When HfZrB2 in P4/mmm is calculated with PBEsol, the volume per atom is 14.1 Å^3/atom.
We ran MACE-MPA-0 (machine-learned potential) on B3 zinc monoxide ((110) biaxial strain, ε = +0.8%) and found that its volume per atom is 12.5 Å^3/atom. Experiment gives unstrained ZnO (P63mc) a volume of 11.80 Å³/atom (diffraction).
When monoclinic Ac2Lu2Te5S in No. 8 ((010) biaxial strain, ε = -0.8%) is calculated with PET-MAD-S 1.6 (machine-learned potential), the volume per atom is 32.5 Å^3/atom.
We ran LDA on tetragonal VAu4 in No. 139 ((001) biaxial strain, ε = -1.5%) and found that its volume per atom is 15.8 Å^3/atom.